DFT results

RPBE gives the (001) face of Al5 Ba1 Pt2 in Immm a ΔE_O (RPBE) of -1.695 eV.

HSE06 predicts that Ba3 Cr1 O6 in Cmc21 has a calculated VBM–CBM gap of 1.86 eV.

r²SCAN+U gives Ca3 Fe1 O12 Sc1 Si3 in Ia-3 a calculated direct band gap of 3.04 eV.

r2SCAN predicts that TmPt in Pnma has a volume of 20.9 Å³/atom.

r2SCAN predicts that neutral V_Lu in Lu2 O5 Zr1 in Cmcm has a change in total supercell magnetisation on introducing a vacancy of 1 Bohr magnetons.

r²SCAN+rVV10 gives Al2 Cu2 S1 Se3 in C2 a formation energy of -0.80 eV per atom.

DD-r²SCANH gives scheelite-type scandium vanadate a smallest vertical gap relative to the band gap Eg, both from DD-r2SCANH of 0.00 eV.

r2SCAN predicts that a neutral O vacancy in Sr2IrO4 in I41/acd has a change in total supercell magnetisation on introducing a vacancy of 0.23 Bohr magnetons.

r²SCAN+rVV10 gives Bi2 Cd1 Sr2 in Cmc21 (remark: without spin-orbit coupling) a calculated VBM–CBM gap of 0.38 eV.

DD-r²SCANH with spin-orbit coupling predicts that RbNaSe2O7 in P-1 has a calculated VBM–CBM gap of 8.02 eV.

r2SCAN predicts that the (10-14) face of C2 Cr1 Ti1 in R-3m (remark: on (10−14), N next to Ti, H to C and Ti) has an activation barrier Ea for dissociative adsorption of NH3(g) calculated with the r2SCAN functional of 0.26 eV, a r2SCAN E_act for NH3_ads dissociation of 1.08 eV and a r2SCAN TS energy for NH3 dissociation relative to the gas-phase molecule and clean surface of 0.258 eV.

r2SCAN gives Ga8SiO14 in Pmc21 a density of 4.66 g cm⁻³, a decomposition energy (negative if stable) of 91 meV per atom and an energy of cohesion of 5.04 eV per atom.

r2SCAN predicts that Co_i in B20 nickel monosilicide in P213 has a ΔM_tot of the cell on adding one Co atom of 0.00 Bohr magnetons.

HSE06 predicts that Tl2GeSe3 in P-1 has a calculated VBM–CBM gap of 1.77 eV. Measurements on it find a band gap of 1.7 eV (triclinic).

r2SCAN gives Bi1 Ca1 La1 in I4/mmm a largest atomic magnetic moment of 0.10 Bohr magnetons, a μ0M of 0.00 T, an abs(P(EF)) of 0.00 % and an energy gain of the FM state over the most stable alternative spin configuration of -23 meV per magnetic atom.

r²SCAN+rVV10 predicts that Sb2 Se2 Te1 in R-3m has a volume of 28.9 Å³/atom. Measurements on Sb2 Se2 Te1 (R3m) find a volume of 28.79 Å³/atom (diffraction).

HSE06 gives Th3P4-type Th3As4 a calculated VBM–CBM gap of 0.59 eV. In experiments on it, the band gap is 0.43 eV (experimental value quoted from the Gmelin handbook).

r²SCAN+U gives the (105) face of Cu2 Mg1 O4 in I41/amd (remark: may be polar) a γ_surf of 1.04 J m⁻².

r2SCAN gives Cu1 Mg1 Sn3 in Cmmm a magnetic moment of 0.00 μB/atom.

r2SCAN predicts that RaHfO3 in Pm-3m has a density of 10.01 g cm⁻³, a decomposition energy (negative if stable) of -55 meV per atom and an energy of cohesion of 6.84 eV per atom.

r²SCAN+rVV10 predicts that Ga2 In1 Sb3 in Cc has a bulk modulus of 52 GPa.

an optimally tuned hybrid (PBE-based) predicts that Ag2HgSiS4 in I-42m has a short-range HFX fraction αSR (tuned) of 26.7 % and a second central moment of the Wannier function used in the tuning procedure of 2.16 Å².

learned potential, on a structure that it relaxed and DFT didn't gives the (110) face of Bi3 Ge1 Pt2 in Pm an oxygen adsorption energy predicted by a machine-learning interatomic potential on a structure optimised by the potential rather than by DFT of 1.07 eV.

r2SCAN gives the (102) face of Ag2 Cu1 S4 Sb1 in I-42m a work function Φ of 5.65 eV.